DFT results

We ran r2SCAN+D3(BJ) on PbCl4 (I-42m) (at 1.5 GPa) and found that its V/N is 27.4 Å³ per atom. When PbCl4 (C2/c) at ambient pressure is measured, the volume is 30.40 Å³/atom (150 K, diffraction).

We ran DFT (r2SCAN) on ordered In0.25Ga0.25Al0.5N (C2/m) and found that its V/N is 9.7 Å³ per atom.

We ran SevenNet-0+D3(BJ) (machine-learned potential) on ordered CsCaAs0.5Sb0.5 (P4mm) and found that its V/N is 39.1 Å³ per atom.

We ran DFT (r2SCAN) on Hg3SeTe2 (P3m1) and found that its V/N is 33.5 Å³ per atom.

When CdY2Ag (P4/mmm) ((001) biaxial strain, ε = +2.4%) is calculated with DFT (PBEsol), the V/N is 24.5 Å³ per atom.

When Ta4Nb4NiPd3 (I4mm) (P = 6 GPa) is calculated with AM05, the V/N is 15.8 Å³ per atom.

We ran DFT (r2SCAN) on K2ScBO4 (I-4) and found that its V/N is 14.0 Å³ per atom.

We ran DFT (r2SCAN) on NbP2 (C2/m) (+3.6% [010] uniaxial strain) and found that its V/N is 16.4 Å³ per atom.

When TiPdGe (P-62m) (+1% [11-20] uniaxial strain) is calculated with DFT (PBEsol), the V/N is 15.3 Å³ per atom. In the lab, unstrained TiPdGe (P-62m) shows a volume of 15.52 Å³/atom (293 K, diffraction).

We ran SCAN on Ga2AlP2As (I-4m2) (P = 2 GPa) and found that its V/N is 20.8 Å³ per atom.

We ran DFT (r2SCAN) on CuHg2GaTe3S (Cm) ((001) biaxial strain, ε = +3.6%) and found that its V/N is 29.4 Å³ per atom.

When ClF (P21/c) (at 6 GPa) is calculated with rVV10, the V/N is 14.8 Å³ per atom.

When Li2GeSe3 (Imm2) ((001) biaxial strain, ε = -1%) is calculated with PET-MAD-S 1.6+D3(BJ) (machine-learned potential), the V/N is 22.8 Å³ per atom.

When Pb3STe2 (P-3m1) is calculated with DFT (PBEsol), the V/N is 30.6 Å³ per atom.

When ordered Ta0.5Nb1.5PN (Cm) is calculated with hybrid DFT (HSE06), the V/N is 13.2 Å³ per atom.

When Co4CuAgAl2 (Cmmm) ((001) biaxial strain, ε = +1.5%) is calculated with EAM (force field), the V/N is 13.7 Å³ per atom.

When Ag3In2GaO6 (C2/m) is calculated with DFT (r2SCAN), the V/N is 13.8 Å³ per atom.

When NiSnF6 (R-3) (at 5 GPa) is calculated with r2SCAN+rVV10, the V/N is 11.3 Å³ per atom. When NiSnF6 (R-3) at ambient pressure is measured, the volume is 13.18 Å³/atom (diffraction).

When wolframite-type InVO4 (P = 3 GPa) is calculated with DFT (PBEsol), the V/N is 10.8 Å³ per atom. Experiment gives InVO4 (Cmcm) at ambient pressure a volume of 13.53 Å³/atom (diffraction).

We ran hybrid DFT (HSE06) on SrZnSn (P6_3/mmc) and found that its V/N is 28.5 Å³ per atom.

When V4Fe5CoAl2 (I4/mmm) is calculated with MACE-MPA-0 (machine-learned potential), the V/N is 11.9 Å³ per atom.

We ran MACE-MPA-0+D3(BJ) (machine-learned potential) on tetragonal SrC2 (I4/mmm) ((001) biaxial strain, ε = -4.5%) and found that its V/N is 16.9 Å³ per atom. Experimentally, unstrained SrC2 (I4/mmm) has a volume of 19.09 Å³/atom (diffraction).

We ran DFT (r2SCAN) on TiPd2 (I4/mmm) (-1% [001] uniaxial strain) and found that its V/N is 15.2 Å³ per atom.

We ran OFR2 on Ta2GeC (P6_3/mmc) and found that its V/N is 14.1 Å³ per atom.

When RbSrIrH6 (F-43m) is calculated with mBEEF, the V/N is 14.2 Å³ per atom.

We ran HISS+SOC on Pb3SnS2Se2 (Cmmm) and found that its V/N is 26.9 Å³ per atom.

When CaNi4O8 (R-3m) (-0.5% [0001] uniaxial strain) is calculated with DFT (PBEsol), the V/N is 11.7 Å³ per atom.

When SrPtGe3 (Fmm2) is calculated with DFT (r2SCAN), the V/N is 20.6 Å³ per atom.

When TaIrSi (F-43m) (-1.5% [111] uniaxial strain) is calculated with hybrid DFT (HSE06), the V/N is 17.0 Å³ per atom. In experiments on unstrained TaIrSi (Pnma), the volume is 14.64 Å³/atom (diffraction).

We ran r2SCAN-L on Cu3AsS4 (P-43m) and found that its V/N is 18.4 Å³ per atom. In experiments on Cu3AsS4 (Pmn21), the volume is 18.46 Å³/atom (diffraction).

When ordered Cd0.5Hg0.25Zn0.25S0.75Se0.25 (Pm) is calculated with CAM-B3LYP+SOC, the V/N is 25.0 Å³ per atom.

When ordered Cd0.25Zn0.75Se0.75Te0.25 (Pmm2) (+2.4% [010] uniaxial strain) is calculated with r2SCAN-L, the V/N is 26.0 Å³ per atom.